Simulation summary

Q: What does HSE06+D3(BJ) give for C2H10N2O5 (P21212) (at 4 GPa) (remark: without LO-TO splitting)?
A: The highest optical phonon frequency at Γ is 3392 cm^-1.

Experiment gives unstrained BaZrO3 (cubic perovskite, Pm-3m) a highest zone-centre phonon of 520 cm⁻¹ (ceramic, IR spectroscopy).
Task: estimate the PBEsol result for cubic BaZrO3 ((110) in-plane biaxial strain of -2%) (remark: without LO-TO splitting).
Answer: highest optical phonon frequency at Γ 568 cm^-1

Task: estimate the rVV10 result for C6H4S4 (P21/c) (at 1.5 GPa) (remark: without LO-TO splitting).
Answer: highest optical phonon frequency at Γ 3151 cm^-1

Q: What does PET-OMAD-S (machine-learned potential) give for La3In3ZrTe8 (R-3m, #166) (remark: without LO-TO splitting)?
A: The highest optical phonon frequency at Γ is 165 cm^-1.

Q: What does PBEsol give for AmCl2 (P2_1/c, #14) (remark: without LO-TO splitting)?
A: The highest optical phonon frequency at Γ is 223 cm^-1.

Experimentally, SiO2 (P41212) has a highest zone-centre phonon of 1196 cm⁻¹ (powder, infrared spectroscopy).
Q: What does PBEsol give for alpha-cristobalite SiO2 (remark: without LO-TO splitting)?
A: The highest optical phonon frequency at Γ is 1185 cm^-1.

Task: estimate the PBEsol result for Cu2MnSiS3Se (Cm, #8) (remark: without LO-TO splitting).
Answer: highest optical phonon frequency at Γ 480 cm^-1

Q: What does PET-OMat-S (machine-learned potential) give for Fe7Co2 (P-3m1, #164) (remark: without LO-TO splitting)?
A: The highest optical phonon frequency at Γ is 280 cm^-1.

Q: What does CHGNet 0.3.0+D3(BJ) (machine-learned potential) give for Sr3Al3Si2VO14 (P321) (remark: without LO-TO splitting)?
A: The highest optical phonon frequency at Γ is 914 cm^-1.

Task: estimate the PET-OMat-S (machine-learned potential) result for SrHg2Sn2 (P2_1/m, #11) (remark: without LO-TO splitting).
Answer: highest optical phonon frequency at Γ 144 cm^-1

Q: What does PET-OMat-S (machine-learned potential) give for LaMoO4 (I4_1/a, #88) (remark: without LO-TO splitting)?
A: The highest optical phonon frequency at Γ is 778 cm^-1.

Task: estimate the PBEsol result for Al3N2P (Cmc2_1, #36) (remark: without LO-TO splitting).
Answer: highest optical phonon frequency at Γ 675 cm^-1

Task: estimate the PET-OMat-S (machine-learned potential) result for NiGe2SeTe2 (I4/mmm) (remark: not the ground state; without LO-TO splitting).
Answer: highest optical phonon frequency at Γ 199 cm^-1

When Cl (Cmce) at ambient pressure is measured, the highest zone-centre phonon is 540 cm⁻¹ (15 K, Raman spectroscopy).
Task: estimate the PET-OMat-S+D3(BJ) (machine-learned potential) result for Cl (Cmce, #64) (at 3 gigapascals) (remark: without LO-TO splitting).
Answer: highest optical phonon frequency at Γ 467 cm^-1

Q: What does PET-OMat-S (machine-learned potential) give for MnNiGa4 (P4/mmm, #123) (remark: without LO-TO splitting)?
A: The highest optical phonon frequency at Γ is 269 cm^-1.

Q: What does PBEsol give for V4C2SnPb (P-6m2, #187) (remark: without LO-TO splitting)?
A: The highest optical phonon frequency at Γ is 700 cm^-1.